mBJ gives LaLuO₃ (lanthanum lutetium oxide) (space group P3m1, #156) (biaxially strained by -1.6% in the (11-20) plane) an orientationally averaged effective hole mass (harmonic average) of 1.647 m_e.

rev-vdW-DF2 gives ordered GaSe₀.₇₅S₀.₂₅ (space group P6₃mc, #186) (at 1.5 GPa) a volume per atom of 23 Å3/atom.

optPBE-vdW predicts that ZrOsCoGa (space group F-43m) (on the lattice of ZrFeCoGa) has a bulk modulus B_0 of 279 GPa.

MACE-MPA-0 (machine-learned potential) gives hafnium cobalt silicide (HfCoSi) (space group Pnma, #62) (biaxially strained by -1% in the (010) plane) an energy relative to the unstrained structure of 2.343 meV/atom and a mean in-plane stress (negative in compression) of -2.635 GPa.

r²SCAN+D3(BJ) predicts that Lu₂CCl₂ (space group R-3m, #166) (+2% uniaxial strain parallel to [1-100]) (remark: doubtful) has an effective mass of electrons of 0.50 m_e.

HSE gives zinc aluminate spinel (under +4.5% shear between [001] and [110]) a calculated E_gap of 5.7 eV.

PET-OMat-S (machine-learned potential) predicts that NiRh2Cu5 (space group Pmmm) has a formation enthalpy of 0.1 eV atom⁻¹.

LDA gives Pd₃Zn₂In intermetallic (space group P4/mmm, #123) (-3.6% uniaxial strain parallel to [100]) a calculated E_gap of 0.0 eV.

r²SCAN predicts that TiNb₂Ga₃ intermetallic (space group Cmmm, #65) has a volume per atom of 16 Å3/atom.

GGA-PBEsol gives cesium palladium zinc bromide (Cs₂PdZnBr₆) (space group I4/mmm, #139) a formation enthalpy of -1.2 eV atom⁻¹.

r²SCAN gives magnesium nickel oxide (Mg₂NiO₃) (space group P-3m1, #164) a net spin moment of 0.3 Bohr magnetons per atom.

GGA-PBEsol predicts that CsCl-type caesium bromide (space group Pm-3m, #221) (remark: doubtful) has an orientationally averaged effective hole mass (harmonic average) of 1.029 m_e.

GGA-PBEsol predicts that In4GeS3 (space group I4/mmm) (at 2 GPa) has a calculated E_gap of 0.0 eV.

HSE gives ZrTaV₆ intermetallic (space group Amm2, #38) a calculated E_gap of 0.0 eV.

OFR2 gives HfTi₃CN₃ (space group P4/mmm, #123) (+3% uniaxial strain parallel to [110]) a density of states within about 0.2 eV of the Fermi energy of 0.399 states/eV per atom.

GGA-PBEsol gives Ir5Ag (space group P4/mmm) a density of states within about 0.2 eV of the Fermi energy of 0.894 states/eV per atom, a Voigt–Reuss–Hill shear modulus of 156.4 GPa, an E_Hill of 400.4 GPa, an elastic constant C11 of 601.2 GPa, an elastic constant C12 of 154.9 GPa and an elastic constant C13 of 205.3 GPa.

HLE17 gives GaSiO₃ (space group P-31m, #162) an effective mass of electrons of 0.42 m_e.

vdW-DF3-opt2 gives rhombohedral arsenic (-1% uniaxial strain parallel to [1-100]) a lowest Γ-point phonon frequency excluding acoustic modes (imaginary reported as negative) of 173.7 cm⁻¹.

r²SCAN predicts that Hf₄Co₂NiPt intermetallic (space group Pm, #6) (at 20 GPa) has a density of states within about 0.2 eV of the Fermi energy of 0.611 states/eV per atom.

SevenNet-l3i5 (machine-learned potential) predicts that barium hafnium arsenide (BaHfAs₂) (space group P6₃/mmc, #194) has a Voigt–Reuss–Hill shear modulus of 30.16 GPa, an E_Hill of 79.06 GPa, an elastic constant C11 of 100.5 GPa, an elastic constant C12 of 44.81 GPa, an elastic constant C13 of 57.01 GPa and an elastic constant C33 of 110.3 GPa.

r²SCAN predicts that MgZrCo₂ intermetallic (space group Fm-3m, #225) has a density of states within about 0.2 eV of the Fermi energy of 0.297 states/eV per atom and a mean Fermi velocity ⟨v_F⟩ of 3.338 10⁵ m/s.

HSE gives gold silicide (Au₃Si) (space group Pm-3m, #221) a calculated E_gap of 0.0 eV.

SevenNet-l3i5 (machine-learned potential) gives titanium palladium germanide (TiPdGe) (space group P-62m, #189) (+0.8% uniaxial strain parallel to [0001]) a volume per atom of 16 Å3/atom. In the lab, unstrained TiPdGe (P-62m) shows a volume of 15.52 Å³/atom (293 K, diffraction).

LDA gives CH₄ (methane) (space group I-43m, #217) an effective mass of electrons of 0.63 m_e.